Simulation summary

HSE06@PBE gives the (010) facet of scotlandite (lead(II) sulfite) (8.0 Å film) a calculated Eg of 3.67 eV.

DFT (PBEsol) predicts that the (001) surface of GeSiO4 (space group C2) (19.0 Å film) has an electron affinity χ of 5.08 eV.

DFT (PBEsol) predicts that a neutral indium vacancy defect (next to 1 As and 3 Sb) in CuPt-ordered InAs0.5Sb0.5 (28-atom cell, from the pure elements) (remark: doubtful) has an E_f of 2.05 eV.

DFT (r2SCAN) predicts that Cd3Se2Te (10-10) (space group P63mc, no. 186) (3.8 Å film) has a valence band maximum below the vacuum level of 5.55 eV.

DFT (PBE) gives ordered W0.5Mo0.5Si2 (100) (space group C2/m, no. 12) (3.9 Å film) a WF of 4.47 eV.

HSE06@PBE predicts that monoclinic Ba2BiO6Ta has a calculated Eg of 3.69 eV. In experiments on Ba2BiO6Ta (R-3), the band gap is 3.2 eV (film, 40 nm, optical absorption).

BLYP gives ordered W0.5Mo0.5Te2 (space group Cm, no. 8) (remark: doubtful) a CBM effective mass of 0.94 m0.

DFT (PBE) gives a (110)-oriented film of copper (about 10 Å thick, with Rh for the outermost Cu) a WF of 4.81 eV.

DFT (PBE) gives the (11-20) surface of HfTaNb2N4 (space group P3m1) (6.0 Å film) an E_surf of 2.37 J/m^2.

SevenNet-l3i5+D3(BJ) (machine-learned potential) gives neutral fluorine in an interstitial position in phosphorus triiodide (space group R-3, no. 148) (32-atom cell, I-rich) an E_f of -2.49 eV.

DFT (PBE) predicts that TaW3 (0001) (space group R-3m, no. 166) (3.7 Å film) has an electronic density of states near the Fermi level (within about 0.2 eV) of 1.205 states/eV per atom.

DFT (PBE) predicts that the (0001) surface of Fe2S3 (space group R-3c) (6.9 Å film) (remark: doubtful) has an electronic density of states near the Fermi level (within about 0.2 eV) of 1.278 states/eV per atom.

PET-OMAD-S+D3(BJ) (machine-learned potential) predicts that the (010) surface of Bi2Sb2Se3Te3 (space group Cm) (6.3 Å film) has an E_surf of 0.75 J/m^2.

DFT (PBE) predicts that stannic oxide (0001) (space group P3221, no. 154) (6.4 Å film) has a calculated smallest valence-to-conduction band gap at the same k-point of 1.569 eV. Experiment gives SnO2 (P42/mnm) a band gap of 3.6 eV (n-type).

DFT (PBE) gives Cs2F6FeTl (space group Fm-3m, no. 225) a largest local spin magnetic moment μ_spin of 3.924 μ_B.

DFT (PBE) predicts that a neutral Se-on-S antisite in W2SSe3 (space group P3m1) (24-atom cell, from the pure elements) (remark: doubtful: it includes the strain energy of another functional's geometry) has an E_f of 0.46 eV.